Simulation summary

Task: estimate the HSEsol result for Sc2ZrTiAg8 (I4/mmm).
Answer: net magnetic moment μ 0.10 μB per atom

Q: What does hybrid DFT (HSE06) give for CaPtPb2O6 (Cmmm) (uniaxial strain ε = +4.5% along [100])?
A: The total energy per atom referenced to zero strain is 16.52 meV atom⁻¹ and the σ_uniaxial (tensile > 0) is 8.479 GPa.

Q: What does rVV10 give for Hf2GeS4Se2 (Cm) (-1% uniaxial strain along [010])?
A: The lowest zone-centre optic mode frequency (negative when imaginary) is -48.78 cm⁻¹.

Task: estimate the PET-OMat-S (machine-learned potential) result for Co7Al (Fm-3m) (+1.5% axial strain along [001] at fixed cross-section).
Answer: total energy per atom referenced to zero strain 1.670 meV atom⁻¹ and σ_uniaxial (tensile > 0) 3.204 GPa

Task: estimate the LDA+U result for Zn3TaVO8 (Cmc2_1) (remark: doubtful).
Answer: electron band mass 4.38 m₀

Q: What does hybrid DFT (HSE06) give for NbMo (Imma)?
A: The lowest zone-centre optic mode frequency (negative when imaginary) is 186.5 cm⁻¹.

Q: What does hybrid DFT (HSE06) give for CaCuAs (P63/mmc)?
A: The ΔHf is -0.94 eV/atom.

Task: estimate the DFT (r2SCAN) result for CsKAs2O4 (C2) (remark: doubtful: two programs disagree under PBEsol).
Answer: unit cell dimension b 9.625 Å

Experiment gives unstrained CrSi2 (P6422) a highest zone-centre phonon of 456 cm⁻¹ (single crystal, 295 K, circularly polarised Raman).
Q: What does DFT (r2SCAN) give for CrSi2 (Fddd) (+3% biaxial strain in the (001) plane) (remark: without LO-TO splitting)?
A: The top zone-centre optical mode is 510 cm⁻¹.

Q: What does DFT (PBEsol) give for Ga3PBi2 (P3m1)?
A: The D(E) averaged from about 0.2 eV below to about 0.2 eV above EF is 0.132 states/eV per atom, the Hill shear modulus is 24.16 GPa, the Young's modulus (Voigt–Reuss–Hill average) is 62.29 GPa, the elastic tensor component C11 is 83.02 GPa, the elastic tensor component C12 is 34.82 GPa and the elastic tensor component C13 is 27.81 GPa.

Q: What does DFT (PBEsol) give for ZnWN2 (P63/mmc) (remark: doubtful: the gap is so narrow that the bands may be inverted)?
A: The electron band mass is 0.44 m₀.

Task: estimate the PET-MAD-S 1.6 (machine-learned potential) result for In2Ga3P4Sb (R3m) ((0001) plane strained biaxially by -0.8%).
Answer: total energy per atom referenced to zero strain 1.405 meV atom⁻¹ and mean biaxial stress (tension positive) -1.159 GPa

Experimentally, SnS (Pnma) has a band gap of 1.09 eV (300 K, indirect).
Task: estimate the DFT (PBEsol) result for alpha-SnS (Pnma) (remark: doubtful: it relaxed to a cell whose proportions differ from the given one's by over 8%).
Answer: theoretical E_gap 0.54 eV

In experiments on Ru (A3, P63/mmc), the Debye temperature is 580 K. In experiments on Ru (P63/mmc), the longitudinal speed of sound is 6530 m/s. In experiments on Ru (hcp, P63/mmc), the transverse speed of sound is 3740 m/s.
Task: estimate the DFT (PBEsol) result for face-centered cubic Ru.
Answer: polycrystalline longitudinal sound velocity 6.976 km s⁻¹, transverse wave speed cT in a polycrystalline solid 3.989 km s⁻¹ and Debye temperature from elastic wave velocities 556.0 K

Task: estimate the hybrid DFT (HSE06) result for WMoSiGe3 (Amm2) (remark: doubtful: it includes the strain energy of another functional's geometry).
Answer: ΔHf -0.14 eV/atom

Task: estimate the HISS+SOC result for Ba2Ca3Bi2O2 (P-4m2) (remark: doubtful: the cell and its end members may not have kept one structure).
Answer: mixing energy relative to Ba5Bi2O2 and Ca5Bi2O2 in the P4/mmm structure 59.05 meV atom⁻¹

Q: What does PBEsol+DMFT give for AuPd2Sn (P4/mmm)?
A: The largest long-lived d-shell local moment in the paramagnetic state is 0.018 Bohr magnetons, the largest instantaneous d-electron local moment is 0.663 Bohr magnetons and the quasiparticle mass enhancement factor m*/mb is 1.020.

Q: What does DFT (r2SCAN) give for MoIr5 (Cmmm) (at 4 GPa)?
A: The lowest zone-centre optic mode frequency (negative when imaginary) is 102.3 cm⁻¹.

Task: estimate the MS-B86bl result for Pb3SnSe4 (P4/mmm).
Answer: ΔHf -0.44 eV/atom

Task: estimate the DFT (r2SCAN) result for MgRuAs (P4/nmm).
Answer: ΔHf -0.46 eV/atom

In experiments on Ni2P (P-62m), the formation enthalpy is -44 kcal/mol (298 K).
Q: What does hybrid DFT (HSE06) give for Ni2P (Fm-3m) (remark: doubtful: it includes the strain energy of another functional's geometry)?
A: The ΔHf is -0.48 eV/atom.

Q: What does DFT (r2SCAN) give for RbLi2BiBr6 (R-3)?
A: The ΔHf is -1.55 eV/atom.

Q: What does MACE-MPA-0 (machine-learned potential) give for CdTiN2 (R-3m)?
A: The elastic tensor component C44 is 7.83 GPa and the Poisson's ratio from the Hill-averaged bulk and shear moduli is 0.407.

Q: What does DFT (PBEsol) give for TiGaAl (P4/nmm)?
A: The D(E) averaged from about 0.2 eV below to about 0.2 eV above EF is 0.528 states/eV per atom, the unscreened plasma energy averaged over polarisation directions is 3.302 eV, the free-carrier plasma energy in the c direction is 3.515 eV, the direction-averaged ρλ is 15.45 10⁻¹⁶ Ω m², the basal-plane resistivity scaling figure of merit (ρ0λ) is 16.53 10⁻¹⁶ Ω m² and the ρλ product along [001] is 13.68 10⁻¹⁶ Ω m².

Task: estimate the DFT (PBEsol) result for TaTiZn4 (Pmmm).
Answer: ρ(300 K) 58.7 uOhm cm

Q: What does hybrid DFT (HSE06) give for Hg3SbS4 (P-43m)?
A: The theoretical E_gap is 0.00 eV.

Task: estimate the DFT (r2SCAN) result for MgRh5 (R32) (at 12 GPa).
Answer: average volume per atom 13.4 Å^3/atom

Task: estimate the HSE12s result for VO2 (P63mc).
Answer: net magnetic moment μ 0.33 μB per atom

Q: What does PET-OMat-S (machine-learned potential) give for Nb2PtAu (I4/mmm)?
A: The ΔHf is -0.34 eV/atom.

Q: What does HSE06+D3 give for LuHTeSe (Pm)?
A: The theoretical E_gap is 1.65 eV.

Task: estimate the DFT (PBEsol) result for Hf2TaIn (P4/mmm).
Answer: D(E) averaged from about 0.2 eV below to about 0.2 eV above EF 0.889 states/eV per atom, mean Fermi velocity ⟨vF⟩ 3.733 10⁵ m/s, Hill shear modulus 49.09 GPa, Young's modulus (Voigt–Reuss–Hill average) 130.0 GPa, elastic tensor component C11 160.5 GPa and elastic tensor component C12 127.0 GPa

Q: What does DFT (r2SCAN) give for TaW2B6 (R-3m) (uniaxial strain ε = -1% along [11-20]) (remark: without LO-TO splitting)?
A: The top zone-centre optical mode is 917 cm⁻¹.